| Crystal | Symmetry | Case | Method | Remark | Result | experiment |
|---|---|---|---|---|---|---|
| zinc silicon nitride | R3̄m | - | PBE+D3 | - | electron effective mass 0.43 electron masses | - |
| lanthanum aluminum germanide | I4₁md | +3.6% (001) biaxial strain, out-of-plane dimension fixed | DFT (PBEsol) | - | resistivity times mean free path, ρλ (along c) 93.01 10⁻¹⁶ Ω m²; energy relative to the unstrained cell 27.75 meV/atom; mean in-plane stress, positive in tension 4.840 GPa | - |
| zinc-blende boron phosphide | F4̄3m | biaxially strained by +2.4% in the (001) plane | PBEsol+D3(BJ) | - | hole mass (harmonic mean over directions) 0.260 m_e; energy relative to the unstrained cell 15.29 meV/atom; mean in-plane stress, positive in tension 8.819 GPa | - |
| erlichmanite (osmium disulfide) | - | - | DFT (PBE) | doubtful | density of states within about 0.4 eV of the Fermi level 0.058 states/eV per atom | - |
| cubic niobium monocarbide | - | biaxially strained by +0.8% in the (001) plane | PET-OMat-S (machine-learned potential) | - | volume 11.6 Å³ per atom | unstrained NbC (Fm-3m): volume = 11.16 Å³/atom (diffraction) |
| MgZnSSe | R3m | - | PET-OMAD-S (machine-learned potential) | - | shear modulus (Hill average) 21.52 GPa; Young's modulus (Hill average) 57.39 GPa; elastic constant C11 90.83 GPa; elastic constant C12 41.21 GPa; elastic constant C13 36.56 GPa; elastic constant C33 107.1 GPa | - |
| LuBr₂ | Fm3̄m | - | DFT (PBEsol) | - | density of states within about 0.2 eV of the Fermi level 0.857 states/eV per atom; mean Fermi velocity 3.641 10⁵ m/s; Drude plasma energy (mean over directions) 3.939 eV; resistivity times mean free path, ρλ (mean over directions) 14.45 10⁻¹⁶ Ω m² | - |
| Be | P63/mmc | +1.5% biaxial strain in the (10-10) plane, other dimensions held | MACE-MPA-0 (machine-learned potential) | - | energy relative to the unstrained cell 4.308 meV/atom; mean in-plane stress, positive in tension 5.587 GPa | - |
| Heusler HfAu₂In | - | - | DFT (PBEsol) | without LO-TO splitting | highest zone-center phonon 129 cm⁻¹ | - |
| CoAgAl₂ | Fm3̄m | - | PET-OMat-S (machine-learned potential) | - | lowest optical phonon at the zone centre (negative if imaginary) 123.3 cm⁻¹ | - |
| Rb₂PtC₂ | P3̄m1 | biaxially strained by +3% in the (0001) plane | DFT (PBEsol) | - | lowest optical phonon at the zone centre (negative if imaginary) 32.06 cm⁻¹; mean lattice thermal conductivity at 300 K 4.219 W/(m K); lattice thermal conductivity across the c axis at 300 K 0.859 W/(m K); lattice thermal conductivity along the c axis at 300 K 10.94 W/(m K); mean lattice thermal conductivity at 300 K with a single isotope of each element 4.250 W/(m K) | - |
| TaWC | P3m1 | - | DFT (r2SCAN) | - | resistivity times mean free path, ρλ (mean over directions) 11.01 10⁻¹⁶ Ω m²; resistivity times mean free path, ρλ (in the basal plane) 11.63 10⁻¹⁶ Ω m²; resistivity times mean free path, ρλ (along c) 9.946 10⁻¹⁶ Ω m²; Poisson's ratio (Hill average) 0.257; longitudinal speed of sound in a polycrystal 5.778 km/s; transverse speed of sound in a polycrystal 3.305 km/s | - |
| TiSiRu₂ | P4/mmm | - | DFT (PBEsol) | - | density 8.830 g/cm³; mean distance to the nearest neighbour 2.571 Å; mean distance from Ti to its 8 nearest neighbours 2.571 Å; mean distance from Si to its 8 nearest neighbours 2.571 Å | - |
| CaCu5-type LaCu5 | P6/mmm | - | DFT (PBEsol) | - | density 8.315 g/cm³; mean distance to the nearest neighbour 2.578 Å; lattice constant a 5.094 Å; lattice constant c 4.058 Å; mean distance from the La site to its 18 nearest neighbours 3.151 Å | a = 5.17, c = 4.12 Å (Zn5Ca type) |
| alpha-tin | Fd3̄m | -1.6% strain applied along the [110] axis | PET-OMAD-S (machine-learned potential) | - | volume 34.6 Å³ per atom | unstrained Sn (Fd-3m): volume = 34.19 Å³/atom (diffraction) |
| ringwoodite (magnesium orthosilicate) | - | - | HSE06@PBE | - | calculated band gap 6.94 eV | Mg2SiO4 (forsterite, Pnma): optical gap = 7.5 eV (single crystal, onset of absorption, possibly excitonic, band gap may be higher, optical transmission) |
| magnesium oxide | Fm3̄m | biaxially strained by -1% in the (111) plane | DFT (PBEsol) | - | calculated smallest direct gap 4.773 eV | unstrained MgO (Fm-3m): band gap = 7.7 eV (approximate) |
| wurtzite boron arsenide | P6₃mc | - | PBEsol on HSE06 bands + SOC | - | electron mobility at 300 K (mean over directions) 550.4 cm²/(V s); electron mobility at 300 K (in the basal plane) 736.4 cm²/(V s); electron mobility at 300 K (along c) 178.4 cm²/(V s); hole mobility at 300 K (along c) 3204 cm²/(V s) | - |
| perovskite potassium zinc fluoride | Pm3̄m | - | DFT (r2SCAN) | - | calculated smallest direct gap 6.508 eV | - |
| rock-salt SrTe | Fm-3m | - | DFT (PBEsol) | - | Poisson's ratio (Hill average) 0.246; longitudinal speed of sound in a polycrystal 3.620 km/s; transverse speed of sound in a polycrystal 2.100 km/s; elastic Debye temperature 209.8 K | - |
| Ni₃PtAl₄ | Im3̄m | - | DFT (PBEsol) | - | density 7.958 g/cm³; mean distance to the nearest neighbour 2.532 Å; lattice constant a 5.847 Å; mean distance from Ni to its 8 nearest neighbours 2.532 Å; mean distance from Pt to its 8 nearest neighbours 2.532 Å | - |
| CrW | Pm3̄m | - | DFT (PBEsol) | - | density of states within about 0.4 eV of the Fermi level 0.563 states/eV per atom; shear modulus (Hill average) 137.4 GPa; Young's modulus (Hill average) 358.4 GPa; highest zone-centre vibration of the computed cell 306.4 cm⁻¹; energy of mixing from Cr and W in the Im-3m structure 31.22 meV/atom; Poisson's ratio (Hill average) 0.304 | - |
| CaZnSbF | P4/nmm | - | DFT (LDA) | - | volume 18.5 Å³ per atom | - |
| ordered PbS₀.₅Se₀.₅ | P3m1 | - | MACE-MPA-0 (machine-learned potential) | - | lowest optical phonon at the zone centre (negative if imaginary) 25.83 cm⁻¹ | - |